DFT results

Calculations on TiRuIrAl (P4mm) (+2.4% biaxial strain in the (110) plane) with r2SCAN meta-GGA yield a volume of 14.5 Å³/atom.
Calculations on BN (P-6m2) (-0.8% biaxial strain in the (0001) plane) with HSE06@PBE yield a calculated band gap of 5.72 eV. In experiments on unstrained BN (P-6m2), the optical gap is 6.04 eV (deep-UV cryogenic micro-photoluminescence of the exciton).
Calculations on KLaTi2O6 (P4/mmm) (ε_biax = -2% in the (001) plane) with DFT-LDA yield a calculated band gap of 1.77 eV.
With r2SCAN meta-GGA, we obtain for V2MoO6 (P42/mnm) a net moment of 0.22 μB/atom.
With r2SCAN meta-GGA, we obtain for InAl2P3 (P3m1) an elastic constant C33 of 164.3 GPa, an elastic constant C44 of 39.26 GPa, a Poisson's ratio (Hill average) of 0.270, a Vickers hardness (empirical estimate) of 6.800 GPa, a longitudinal speed of sound in a polycrystal of 6.604 km/s and a transverse speed of sound in a polycrystal of 3.709 km/s.
With DFT-LDA, we obtain for Sc4C2Ge (R3m) a volume of 17.6 Å³/atom.
Calculations on LiAgP2S6 (C2) (ε_biax = -1.5% in the (010) plane) with DFT (PBE) yield a calculated smallest direct gap of 1.520 eV.
Calculations on Cr3Au9B5 (Amm2) with DFT (PBE) yield a net moment of 0.11 μB/atom.